Calculated properties

Q: What does r2SCAN meta-GGA give for ScY6GaN8 in P3m1?
A: The photon energy at which the absorption coefficient reaches 10 μm⁻¹ is 2.712 eV, the reflectance at 589 nm is 22.53 %, the refractive index at a wavelength of 589 nm is 2.777, the extinction coefficient κ (λ = 589 nm) is 0.270, the refractive index at a wavelength of 193 nm is 2.245 and the extinction coefficient κ (λ = 193 nm) is 1.283.

Q: What does DFT (PBEsol) give for KNaSr2Cl6 in R3 (-2.4% biaxial strain in the (10-10) plane)?
A: The harmonic average of the effective mass of holes over crystal directions is 1.434 m_e, the total energy per atom referenced to zero strain is 3.228 meV per atom and the avg. in-plane stress (+ = tension) is -0.626 GPa.

Task: estimate the SevenNet-0 (machine-learned potential) result for Ir8Ag in I4/mmm (remark: doubtful: it relaxed to a cell whose proportions differ from the given one's by over 8%).
Answer: softest optical mode frequency at q = 0 (negative if unstable) -57.58 cm⁻¹

Task: estimate the DFT-LDA result for NpI3 in P63/m (remark: not the ground state).
Answer: largest local spin magnetic moment μ$_{spin}$ 3.850 μ_B

Q: What does TM give for CoPt7 in Fm-3m (no spin) (remark: doubtful: it includes the strain energy of another functional's geometry)?
A: The energy relative to the ferromagnetically initialized state is 849.9 meV per Co atom.

Q: What does DFT (PBEsol) give for CaZn3O4 in P1 (P1 order with 42% unlike pairs)?
A: The crystallographic density D$_x$ is 4.776 g/cm³, the average distance from each atom to its closest neighbor is 1.995 Å, the lattice constant a is 3.373 Å, the unit-cell parameter b is 5.768 Å and the lattice constant c is 6.293 Å.

Q: What does GW (G0W0@r2SCAN) give for stannite Cu$_2$ZnSiTe$_4$ (under biaxial strain of +1.5% in the (110) plane)?
A: The calculated min. direct gap is 0.876 eV.
When unstrained Cu2ZnSiTe4 (tetragonal, I-42m) is measured, the band gap is 1.47 eV.

Task: estimate the r2SCAN meta-GGA result for orthorhombic Au$_3$AgBi$_2$In$_2$ in Pmm2 (remark: doubtful: it includes the strain energy of another functional's geometry).
Answer: total energy with respect to the Pmmm-ordered phase -51.86 meV per atom

Q: What does DFT (PBEsol) give for rhombohedral MnFe$_3$Si$_4$ in R3 (under biaxial strain of -1.6% in the (0001) plane) (remark: doubtful: the smearing may have much effect on the result)?
A: The magnetic moment is 0.10 μ_B/atom.

Q: What does r2SCAN meta-GGA give for monoclinic LiAgHgSnS$_3$Te in Cm (remark: doubtful)?
A: The harmonic average of the effective mass of holes over crystal directions is 0.647 m_e.

Task: estimate the r2SCAN+rVV10 result for trigonal ZrSn$_2$PtS$_8$ in P3m1.
Answer: V/N 21.8 Å^3/atom

Q: What does DFT (PBEsol) give for monoclinic SiO$_2$ in P2$_1$/c (under biaxial strain of -0.75% in the (100) plane)?
A: The average electron effective mass is 0.57 m_e.
In experiments on SiO2 (amorphous), the electron mass is 0.5 m_e (film, tunnelling effective mass, thermally grown thin oxide, Fowler-Nordheim tunnelling).

Q: What does r2SCAN meta-GGA give for tetragonal Sc$_4$GaN$_5$ in I$\bar{4}$m2?
A: The crystallographic density D$_x$ is 3.815 g/cm³, the average distance from each atom to its closest neighbor is 2.073 Å, the lattice constant a is 3.399 Å, the lattice constant c is 24.08 Å and the mean bond length between the Sc site and its 4 nearest neighbours is 2.104 Å.

Q: What does LAK give for FrRb2VTe4 in I-42m?
A: The calculated min. direct gap is 1.031 eV.

Task: estimate the r2SCAN meta-GGA result for trigonal Mg$_2$Hg$_3$ZnS$_6$ in P3m1 (at 2 GPa).
Answer: calculated VBM–CBM gap 0.93 eV

Task: estimate the DFT (PBEsol) result for hexagonal NaNbO$_2$ in P$\bar{6}$m2 (remark: without LO-TO splitting).
Answer: maximum zone-center phonon frequency (no LO-TO splitting) 630 cm⁻¹

Task: estimate the AM05 result for PbMgS2 in P3m1 (at 4 GPa).
Answer: V/N 26.4 Å^3/atom

Q: What does PET-OMat-S (machine-learned potential) give for FeCo9Pd2 in P3m1 (on the lattice of FeCo9Ni2)?
A: The bulk modulus B is 185 GPa.

Task: estimate the r2SCAN+D3(BJ) result for Kr in Fm-3m.
Answer: Voigt–Reuss–Hill shear modulus 1.90 GPa, VRH Young's modulus 4.74 GPa, second-order elastic constant C$_{11}$ 4.64 GPa, second-order elastic constant C$_{12}$ 2.40 GPa and second-order elastic constant C$_{44}$ 2.70 GPa

Q: What does r2SCAN meta-GGA give for tetragonal Ba$_2$TaTiO$_6$ in P4/mmm?
A: The bulk modulus B is 181 GPa.

Q: What does DFT (PBEsol) give for monoclinic Ga$_2$O$_3$ in C2/m?
A: The mean radius of the first coordination shell around the gallium site is 2.184 Å.

Task: estimate the r2SCAN+D3(BJ)-ATM result for monoclinic C$_{16}$H$_8$Br$_8$GaS$_4$Se$_8$ in C2/c (uniaxially strained by +1% along [001]).
Answer: V/N 19.1 Å^3/atom
When unstrained C16H8Br8GaS4Se8 (C2/c) is measured, the volume is 19.03 Å³/atom (293 K, diffraction).

Task: estimate the r2SCAN meta-GGA result for tetragonal MnCoZrSi$_2$ in I$\bar{4}$m2 (remark: doubtful).
Answer: softest optical mode frequency at q = 0 (negative if unstable) 165.8 cm⁻¹

Task: estimate the r2SCAN+SOC result for Pd6AlSb in P4/mmm.
Answer: density of states N(E) averaged over approximately E$_F$ ± 0.4 eV 0.420 states/eV per atom

Task: estimate the HSE06+D3 result for C5H13Cl3N2Zn in P21 (at 2 GPa).
Answer: calculated min. direct gap 6.901 eV

Task: estimate the SevenNet-0 (machine-learned potential) result for rhombohedral Mg$_2$Ti$_3$GaO$_8$ in R$\bar{3}$m.
Answer: bulk modulus B 154 GPa

Q: What does DFT (PBEsol) give for monoclinic TaMo$_6$Cr in C2/m (C2/m atomic arrangement)?
A: The enthalpy of formation is -0.02 eV atom⁻¹.

Q: What does N12-SX give for rhombohedral SnZnSi$_2$O$_6$ in R3?
A: The calculated min. direct gap is 4.186 eV and the median photon energy hν for optical transitions is 10.08 eV.

Task: estimate the TASK result for trigonal HfSnS$_4$ in P$\bar{3}$m1.
Answer: average electron effective mass 0.66 m_e

Task: estimate the PET-OMAD-S (machine-learned potential) result for Zr2Nb4TaMoGe4 in I4mm.
Answer: V/N 17.2 Å^3/atom

Task: estimate the RPA@r2SCAN result for hexagonal Mo$_4$GeC$_2$P in P$\bar{6}$m2.
Answer: enthalpy of formation -0.14 eV atom⁻¹

Task: estimate the AM05 result for orthorhombic Pb$_3$SeTe$_2$ in Immm.
Answer: calculated min. direct gap 0.585 eV